Calculated properties

crystal  space group  system  method  remark  result  lab value
ScNaSe2  #160  lattice fixed to that of ScAgSe2  optB88-vdW  -  calculated band gap Eg 1.61 eV  -
Rb4KAgTe2H2  I4/mmm  -  vdW-DF2  -  formation energy -0.67 eV/atom  -
Pt2Mo-type VNi2  Immm  -2.4% biaxial strain in the (001) plane  PET-OMAD-S (machine-learned potential)  -  atomic volume 10.6 A^3/atom  unstrained VNi2 (Immm): volume 11.57 Å³/atom (diffraction)
TaVB4  P6/mmm  -  r2SCAN meta-GGA  without LO-TO splitting  top zone-centre optical mode 858 1/cm  -